First-principles data

[PET-OMat-S (machine-learned potential)] tetragonal MnBeSe2 (manganese beryllium selenide) (space group I-42d) (remark: not the ground state): average volume per atom = 21.1 Å^3/atom
[r2SCAN+D3(BJ)+SOC] tetragonal Sr-Cu-In compound SrCuIn3 (space group I4mm): average volume per atom = 24.3 Å^3/atom
[MACE-MPA-0 (machine-learned potential)] AgGa2PSe2 (space group I-4m2), +0.5% biaxial strain in the (001) plane: average volume per atom = 24.2 Å^3/atom
[HSE06] rhombohedral MgTi2C (magnesium titanium carbide) (space group R3m): average volume per atom = 15.3 Å^3/atom
[EAM (force field)] Ti3Pd5 (space group P4/mmm) (remark: doubtful: it relaxed to a cell whose proportions differ from the given one's by over 8%): average volume per atom = 16.4 Å^3/atom
[PBEsol] tetragonal CGe4Si4Sn (space group I-4m2): average volume per atom = 19.8 Å^3/atom
[HSE06] monoclinic Cd5S3Te3Zn (space group Cm): average volume per atom = 29.0 Å^3/atom
[PET-MAD-S 1.6 (machine-learned potential)] Pb3SnS4 (space group C2/c): average volume per atom = 26.5 Å^3/atom
[PBEsol] rhombohedral Y-Cu-Ag-In compound Y4CuAg2In (space group R-3m): average volume per atom = 22.9 Å^3/atom
[PBEsol] orthorhombic BaCa3O4 (barium calcium oxide) (space group Cmmm), at a pressure of 6 GPa: average volume per atom = 14.6 Å^3/atom
[r2SCAN+rVV10] VPtGa (space group P63/mmc) (remark: not the ground state; doubtful): average volume per atom = 14.2 Å^3/atom
[LDA] monoclinic MgHgS2 (magnesium mercury sulfide) (space group Cm), +1% isotropic strain within the (001) plane: average volume per atom = 23.5 Å^3/atom
[LDA] orthorhombic MoFe2B4 (molybdenum iron boride) (space group Immm): average volume per atom = 8.0 Å^3/atom [experiment: volume 8.47 Å³/atom (diffraction)]
[PET-OMat-S (machine-learned potential)] cubic Zn-Gd compound Zn2Gd (space group Fd-3m), under uniaxial strain of -1% in the [110] direction: average volume per atom = 19.5 Å^3/atom
[Stillinger-Weber (force field)] Zn4SSe3 (space group Amm2), -1.5% uniaxial strain along [010]: average volume per atom = 21.9 Å^3/atom
[SevenNet-0 (machine-learned potential)] orthorhombic W2B3 (tungsten boride) (space group Imm2): average volume per atom = 10.0 Å^3/atom
[rigid-ion Morse (force field)] triclinic SrCaTi4O10 (strontium calcium titanium oxide) (space group P1), -3% isotropic strain within the (100) plane: average volume per atom = 12.6 Å^3/atom
[PBEsol] triclinic AlInLi2SSe3 (space group P1): average volume per atom = 23.6 Å^3/atom
[PET-OMAD-S (machine-learned potential)] hexagonal MgZnGe (magnesium zinc germanide) (space group P63/mmc): average volume per atom = 18.3 Å^3/atom
[BEEF-vdW] 4H-Ag (space group P63/mmc): average volume per atom = 18.6 Å^3/atom [experiment: volume 18.04 Å³/atom (diffraction)]
[PBEsol] orthorhombic Au2Se4SiZn (space group Pmn21), under uniaxial strain of -3% in the [001] direction: average volume per atom = 22.9 Å^3/atom
[PBEsol] Ba2PdS (space group P4/mmm): average volume per atom = 31.9 Å^3/atom
[non-SCC DFTB (tight binding)] keatite (silicon(IV) oxide) (space group P43212): average volume per atom = 13.4 Å^3/atom [experiment: volume 13.34 Å³/atom (diffraction)]
[SevenNet-0 (machine-learned potential)] trigonal AsGa6N4P (space group P3m1) (remark: doubtful: it relaxed to a cell whose proportions differ from the given one's by over 8%): average volume per atom = 14.5 Å^3/atom
[HSE06+D3(BJ)] rhombohedral HS2V (space group R3m): average volume per atom = 12.1 Å^3/atom
[PET-OMAD-S+D3(BJ) (machine-learned potential)] orthorhombic aluminium(II) oxide (AlO) (space group Imm2), -1% isotropic strain within the (010) plane: average volume per atom = 14.3 Å^3/atom
[HSE06] triclinic Sr2Te3 (strontium telluride) (space group P-1): average volume per atom = 37.8 Å^3/atom
[MS1] Ti2TaVN2 (space group P4mm): average volume per atom = 11.9 Å^3/atom
[HSEsol+SOC] cubic Ba2ZrTaO6 (barium zirconium tantalum oxide) (space group Fm-3m): average volume per atom = 13.8 Å^3/atom
[PBEsol] NpAsS (space group P4/nmm), +1% biaxial strain in the (001) plane: average volume per atom = 19.4 Å^3/atom
[PBEsol] trigonal CuMnNaSeTe (space group P3m1): average volume per atom = 22.3 Å^3/atom
[r2SCAN] rhombohedral Ni-Cu compound Ni3Cu4 (space group R3m) (remark: doubtful): average volume per atom = 11.0 Å^3/atom